First-principles data

| Formula | Space group | experimental value | Method | Result |
|---|---|---|---|---|
| Mn₃Ag₂F₁₂ | C2, #5 | - | PBE | maximum on-site magnetic moment 3.78 μ_B; μ_0M 0.52 T; absolute spin polarisation at the Fermi level 97 %; magnetic energy difference ΔE = E_other − E_FM (lowest-energy other order) 12 meV per magnetic atom |
| IrHf₂Ge | Amm2, #38 | - | PBE | net spin moment 0.00 μ_B/atom |
| TmPt3 | Pm-3m | formation enthalpy = -364 kJ/mol (give or take 0.022, by direct synthesis calorimetry) | PBE | formation energy from the elements -1.06 eV per atom |
| AlCdCl₄ | P1̄, #2 | - | HSE06 | calculated direct band gap 4.14 eV |